Computed values

Formula  Space group  Theory  V/N [Å^3/atom]  lab value
Cu2SeS  P3m1  DFT-r2SCAN  19  -
Ba2SrWO6  C2/m  DFT-r2SCAN  16  -
LiTe  Imm2  r²SCAN+rVV10  26  -
ThCr2Si2-type LaNi2As2  -  DFT-r2SCAN  17  -
wurtzite copper hydride  -  DFT-r2SCAN  8  volume 8.36 Å³/atom (diffraction)
Zr(TeO3)2  P2_1  DFT-r2SCAN  16  -
LaTh  Fd-3m  r²SCAN+rVV10  33  -
In3AlSe5S  Pm  r²SCAN+rVV10  26  -